Calculated properties

When NiAgIn4 in P4/nbm, #125 ((1+1) SL) is calculated with r²SCAN, the atomic volume is 20.3 A^3/atom.

When TiCo2As2 in P-3m1, #164 is calculated with r²SCAN, the atomic volume is 14.5 A^3/atom.

When ZrTiO4 in Pmmm (1 + 1 superlattice) is calculated with HSE, the atomic volume is 11.6 A^3/atom.

We ran MACE-MPA-0 (machine-learned potential) on D022 NbPd3 and found that its atomic volume is 15.7 A^3/atom. In experiments on NbPd3 (I4/mmm), the volume is 15.01 Å³/atom (diffraction).

We ran GGA-PBEsol on Fe2CoPdNi4 in Pmma, #51 ((2+2) SL) and found that its atomic volume is 11.2 A^3/atom.

When NbSeS in R3m, #160 ((1+1) SL) is calculated with r2SCAN+D3(BJ), the atomic volume is 21.0 A^3/atom.

When HfZrTiAlN in Pmma (2 + 2 superlattice) is calculated with r²SCAN, the atomic volume is 16.0 A^3/atom.

We ran PET-OMat-S (machine-learned potential) on HfCoPdIn in P4/nmm, #129 and found that its atomic volume is 16.6 A^3/atom.

We ran PET-OMat-S (machine-learned potential) on Y2AlSn2 in Immm, #71 and found that its atomic volume is 25.6 A^3/atom.

When triiron aluminide in Pm-3n, #223 is calculated with MACE-MPA-0 (machine-learned potential), the atomic volume is 12.1 A^3/atom.

When ordered Ti3Te0.5S0.5 in C2/m, #12 ((2+2) SL) is calculated with r²SCAN, the atomic volume is 16.7 A^3/atom.

We ran SevenNet-l3i5 (machine-learned potential) on purple plague (AuAl2) in Fm-3m, #225 and found that its atomic volume is 18.6 A^3/atom. Experimentally, it has a volume of 18.00 Å³/atom (diffraction).